Task: estimate the CAM-B3LYP result for Al5Ga3P4As4 in Cm.
Answer: calculated lowest direct bandgap 3.599 eV

Task: estimate the DFT (r2SCAN) result for Zr3MoCo2Cu2 in P4mm.
Answer: bulk modulus B 152 GPa

Task: estimate the MACE-MPA-0 (machine-learned potential) result for RhCo5Ni4 in P3m1 (-2.25% biaxial strain in the (0001) plane, other dimensions held).
Answer: strain energy per atom 19.80 meV/atom and average in-plane normal stress (+ tensile, − compressive) -13.32 GPa

Task: estimate the DFT (r2SCAN) result for Pb2Zn3S2Se3 in Imm2.
Answer: formation energy from the elements -0.66 eV/atom

Task: estimate the DFT (r2SCAN) result for KZnInCl6 in P312.
Answer: formation energy from the elements -1.59 eV/atom

Task: estimate the PBEsol+DMFT result for SrFe2O6 in P-31m (remark: not the ground state).
Answer: maximum long-time d-shell magnetic moment in the paramagnetic phase 2.823 μB and maximum short-time (τ = 0) d-shell moment 3.095 μB

Q: What does DFT (PBEsol) give for CaP2S4 in I4/m (remark: without LO-TO splitting)?
A: The highest Γ-point phonon frequency is 291 cm^-1.

Task: estimate the DFT (PBEsol) result for α-AgSbS2 in C2/c (biaxial ε∥ = +1.2%, (100) plane).
Answer: strain energy per atom 0.813 meV/atom and average in-plane normal stress (+ tensile, − compressive) 0.513 GPa

Q: What does DFT (PBEsol) give for Na4AlGaF10 in C2/m (sheared by +1.8% between the [100] and [010] axes)?
A: The calculated lowest direct bandgap is 5.665 eV.

Q: What does DFT (PBEsol) give for NiBr3 in R-3c?
A: The D(E) averaged from about 0.2 eV below to about 0.2 eV above EF is 0.982 states/eV per atom.

Q: What does r2SCAN+rVV10 give for AlBN2 in Pmm2?
A: The electron band mass is 0.47 m_0.

Q: What does TPSS give for SrZrTeO6 in P312 (under an applied pressure of 6 GPa)?
A: The directional harmonic mean hole mass ⟨1/mh*⟩⁻¹ is 6.336 m_0 and the optical transition energy (median) is 9.106 eV.

Q: What does PET-OMat-S (machine-learned potential) give for CdHgSSe in Ima2?
A: The transverse acoustic velocity vT in polycrystalline form is 1.583 km/s and the ΘD (elastic) is 173.6 K.

Task: estimate the rSCAN result for MnVO4 in Cmmm (remark: doubtful).
Answer: net magnetization 0.67 μB per atom

Task: estimate the GFN1-xTB (tight binding) result for ZrSnPt3Se10 in P3m1 (biaxial ε∥ = +1.6%, (0001) plane) (remark: doubtful: it relaxed to a cell whose proportions differ from the given one's by over 8%).
Answer: mean atomic volume 20.3 A^3/atom

Task: estimate the r2SCAN+rVV10 result for PtTiMoS6 in P3m1 (same cell size and shape as PtSnMoS6).
Answer: average distance from each atom to its closest neighbor 2.431 Å and mean Ti-site bond distance (CN = 6) 2.444 Å

Task: estimate the DFT (r2SCAN) result for Al4ZrTi2O12 in R-3 (+3% [11-20] uniaxial strain).
Answer: strain energy per atom 8.324 meV/atom and uniaxial stress σ (positive in tension) 9.311 GPa

Q: What does Stillinger-Weber (force field) give for CdHgZn3Se5 in Imm2 (biaxial ε∥ = +3%, (001) plane)?
A: The strain energy per atom is 12.98 meV/atom and the average in-plane normal stress (+ tensile, − compressive) is 2.725 GPa.

Q: What does hybrid DFT (HSE06) give for Mg2Pb3Se3S2 in Imm2 (+1.5% uniaxial strain along [100], other dimensions held)?
A: The calculated lowest direct bandgap is 1.453 eV, the strain energy per atom is 1.604 meV/atom and the uniaxial stress σ (positive in tension) is 1.462 GPa.

Task: estimate the rev-vdW-DF2 result for CF5NS2 in P-1 (biaxial ε∥ = +1%, (100) plane) (remark: doubtful).
Answer: electron band mass 2.78 m_0

Q: What does DFT (r2SCAN) give for HfTiNi in Pnma?
A: The ρ is 9.596 g/cc, the average distance from each atom to its closest neighbor is 2.451 Å, the unit-cell edge length a is 6.377 Å, the b is 4.209 Å, the lattice constant c is 7.351 Å and the average Hf-site bond length (first coordination sphere) is 2.571 Å.

Task: estimate the DFT (PBEsol) result for TiSi3VC5 in P3m1.
Answer: mean atomic volume 11.1 A^3/atom

Task: estimate the DFT (LDA) result for C8H2F4O4 in C2/m (under an applied pressure of 4.5 GPa) (remark: doubtful).
Answer: electron band mass 3.12 m_0

Q: What does PET-OMAD-S (machine-learned potential) give for gamma-Si3N4 in Fd-3m (+1.6% uniaxial strain along [110])?
A: The mean atomic volume is 8.4 A^3/atom.
As measured, unstrained Si3N4 (P63/m) has a volume of 10.39 Å³/atom (150 K, diffraction).